{"formula": "cadmium diarsenide (CdAs2)", "sg": "P21/c, no. 14", "case": "(100) slab", "xc": "r2SCAN+rVV10", "surface energy σ [J m-2]": 0.45}
{"formula": "Ge2SiO6", "sg": "Ibam, no. 72", "xc": "TASK", "calculated bandgap energy [eV]": 6.02}
{"formula": "LiSiBO4", "sg": "I-4, no. 82", "case": "(100) slab", "xc": "r2SCAN+rVV10", "ionization potential [eV]": 7.71}
{"formula": "Al3BC", "sg": "P63cm, no. 185", "xc": "HSE06 hybrid DFT", "calculated minimum direct energy gap [eV]": 1.98}
{"formula": "CoAl31", "sg": "Pm-3m", "case": "(111) surface, no spin", "xc": "r2SCAN meta-GGA", "surface energy σ [J m-2]": 0.95}
{"formula": "Ca3Rh4Sn4", "sg": "I-43m, no. 217", "xc": "r2SCAN meta-GGA", "volume per atom [Å^3/atom]": 23.1}
{"formula": "La4CoBr5", "sg": "C2/m, no. 12", "xc": "r2SCAN meta-GGA", "modulus of rigidity [GPa]": 11, "modulus of elasticity in tension [GPa]": 27}
{"formula": "tetragonal zirconia", "xc": "r2SCAN+rVV10", "calculated minimum direct energy gap [eV]": 4.70, "observed": "ZrO2 (tetragonal, P42/nmc): smallest direct gap 5.87 eV (film, nanostructure, 5 nm layers in Al2O3 nanolaminate, Al2O3 absorption subtracted, optical transmission and reflection)"}
{"formula": "chalcopyrite CuBSe2", "xc": "HSE06+D3", "magnetization M [μ_B/atom]": 0.00}
{"formula": "ScO2", "sg": "C2/m", "xc": "HSE06 hybrid DFT", "calculated minimum direct energy gap [eV]": 5.40, "mass density [g/cm³]": 4.06, "decomposition energy ΔEd (compound minus competing phases) [meV per atom]": 106}
{"formula": "Cd(C5H3O2N2)(N3)", "sg": "P21/c", "xc": "HSE06 hybrid DFT", "calculated minimum direct energy gap [eV]": 3.62}
{"formula": "Sc4C3", "sg": "I-43d, no. 220", "case": "temperature: 1600", "xc": "PET-MAD", "maximum minus minimum axial CTE (300–1600 K, uMLIP MD) [ppm/°C]": 0.0}
{"formula": "ZnNiPt2O6", "sg": "R3, no. 146", "xc": "r2SCAN meta-GGA", "remark": "the magnetic order is undecided", "magnetization M [μ_B/atom]": 0.20}
{"formula": "Y5CS4", "sg": "I4/m, no. 87", "xc": "DFT (PBEsol)", "mass density [g/cm³]": 4.95, "decomposition energy ΔEd (compound minus competing phases) [meV per atom]": 18, "DOS at EF [per eV per atom]": 0.35}
{"formula": "Hf2NbC3", "sg": "P-3m1, no. 164", "xc": "r2SCAN+rVV10", "formation energy from the elements [eV atom⁻¹]": -0.99}
{"formula": "Sb3TeS6", "sg": "P21/m", "xc": "r2SCAN+rVV10", "formation energy from the elements [eV atom⁻¹]": -0.14}
{"formula": "Ni3Zn", "sg": "Pm-3m", "case": "(111) surface", "xc": "r2SCAN meta-GGA", "workfunction [eV]": 4.81}
{"formula": "Ti5Al2C3 MAX phase", "case": "C_i center", "xc": "r2SCAN meta-GGA", "binding energy (BE) of one additional C atom [eV]": -0.90, "V(host + one C atom) − V(host) [Å^3]": 3.0, "change in total magnetic moment of the cell on adding one C atom [μ_B]": 0.00}
{"formula": "Nd4GeS3", "sg": "I4/mmm, no. 139", "case": "(001) slab", "xc": "r2SCAN+rVV10", "surface energy σ [J m-2]": 0.88}
{"formula": "Ba3CaZr4O12", "sg": "I4mm", "xc": "G0W0@r2SCAN", "quasi-particle gap from single-shot GW [eV]": 5.26}
{"formula": "La5Pb3C", "sg": "P63/mcm", "xc": "r2SCAN meta-GGA", "remark": "the magnetic order is undecided", "magnetization M [μ_B/atom]": 0.12}
{"formula": "Na2SbBr5", "sg": "C2, no. 5", "xc": "HSE06 hybrid DFT", "calculated minimum direct energy gap [eV]": 2.06, "calculated energy gap including spin-orbit interaction [eV]": 1.94}
{"formula": "ZrTaC2", "sg": "I41/amd, no. 141", "xc": "r2SCAN+rVV10", "volume per atom [Å^3/atom]": 11.9}
{"formula": "yttrium indium oxide (YInO3)", "sg": "R-3, no. 148", "xc": "r2SCAN meta-GGA", "volume per atom [Å^3/atom]": 13.7, "observed": "YInO3 (P63cm): volume 13.86 Å³/atom (diffraction)"}
{"formula": "ScPd6Sn", "sg": "Fm-3m, no. 225", "case": "(110) slab", "xc": "r2SCAN meta-GGA", "workfunction [eV]": 4.26}
{"formula": "Ag4Al7", "sg": "C2/m, no. 12", "xc": "r2SCAN meta-GGA", "modulus of rigidity [GPa]": 42, "modulus of elasticity in tension [GPa]": 111}
{"formula": "ThMn2Co3", "sg": "P6/mmm", "case": "(11-21) surface", "xc": "r2SCAN meta-GGA", "workfunction [eV]": 3.80}
{"formula": "Y4As2O", "sg": "I4/mmm, no. 139", "case": "(101) slab", "xc": "r2SCAN+rVV10", "workfunction [eV]": 3.04}
{"formula": "ThFe5Al7", "sg": "Imm2", "xc": "r2SCAN meta-GGA", "volume per atom [Å^3/atom]": 14.9}
{"formula": "In7RhAs8S32", "sg": "I-4, no. 82", "xc": "r2SCAN+rVV10", "remark": "the magnetic order is undecided", "magnetization M [μ_B/atom]": 0.04}
{"formula": "Nb6IrGa", "sg": "Pm-3, no. 200", "case": "(211) slab", "xc": "r2SCAN meta-GGA", "workfunction [eV]": 3.99}
{"formula": "Y7Cu16NbO32", "sg": "C2, no. 5", "xc": "r2SCAN+U", "remark": "the magnetic order is undecided", "magnetization M [μ_B/atom]": 0.18}